First-principles data

Calculations on In2Te3 in R-3m with PBE+D3(BJ) yield a near-Fermi-level density of states (DOS, window half-width ≈ 0.2 eV) of 0.264 states/eV per atom.
With PBE+D3(BJ), we obtain for iodine at the selenium position (I_Se) in Hf₅S₈Se₂ in P3̄m1 (1 out of 6) a lattice parameter along the a axis of 3.627 Å, a lattice constant c of 29.30 Å, an average bond length at the dopant site (3 nearest neighbors) of 2.948 Å and a volumetric strain based on volume per atom of 0.891 %.
Calculations on the (110) surface of V5S4 in I4/m (18.8 Å film) with DFT-PBEsol yield a work function of 3.64 eV.
With DFT-PBE, we obtain for BiSbSeTe₂ (010) in Cm (4.2 Å slab) a γ_surf of 0.16 J/m^2.
Calculations on the (11-20) surface of AgCuAl3 in P3m1 (8.4 Å film) with PBE+D3(BJ) yield a γ_surf of 1.24 J/m^2.
Calculations on In2GaSc3N6 in P31m with PET-OMAD-S (machine-learned potential) yield an elastic constant C44 of 51.00 GPa and a maximum zone-centre vibrational frequency of the computational cell of 610.1 cm-1.
Calculations on HfSnO₄ in Cmmm with DFT-PBE yield a computed min. direct gap of 2.200 eV.
Calculations on Nb₂AsP (100) in Imm2 (10.1 Å slab) with DFT (r2SCAN) yield a work function of 4.67 eV.
With DFT-PBE, we obtain for orthorhombic NiGe (100) in Pnma (8.1 Å slab) a ⟨d_NN⟩ of 2.377 Å, a slab thickness between the outermost nuclei of 7.321 Å and a minimum atomic pair distance r_min of 2.336 Å.
Calculations on zinc-blende SiGe (110) (slab thickness 7.9 Å, H-passivated) with HSE06@PBE yield a computed min. direct gap of 1.852 eV.
With r²SCAN+SOC, we obtain for rhenium at the tungsten position (Re_W) (next to 4 V and 4 W) in NbVW₂ in P2/m (12.5% Re doping) a near-Fermi-level density of states (DOS, window half-width ≈ 0.4 eV) of 0.693 states/eV per atom.
With MACE-MPA-0+D3(BJ) (machine-learned potential), we obtain for Sr₂HfSnO₆ in I4/m an enthalpy of formation of -3.09 eV/atom.
With HSEsol, we obtain for t-Te a computed E_gap of 0.57 eV. In experiments on it, the band gap is 0.33 eV (298 K).
With DFT-PBEsol, we obtain for ruthenium at the iridium position (Ru_Ir) in skutterudite IrSb₃ (1 out of 8) a computed energy gap between occupied and unoccupied states of 0.000 eV and a computed largest gap near E_F of 0.230 eV.
Calculations on LiBeAs in P4/nmm with PET-MAD-S 1.6+D3(BJ) (machine-learned potential) yield a cell volume per atom of 13.9 A^3/atom. Measurements on LiBeAs (P4/nmm) find a volume of 14.57 Å³/atom (diffraction).
With DFT (r2SCAN), we obtain for Sc₂AsPO₈ in I4̄m2 a hole eff. mass (directional harmonic avg.) of 3.023 m₀ and an E_mix (ref. ScPO₄ and ScAsO₄, both I41/amd) of 6.212 meV per atom.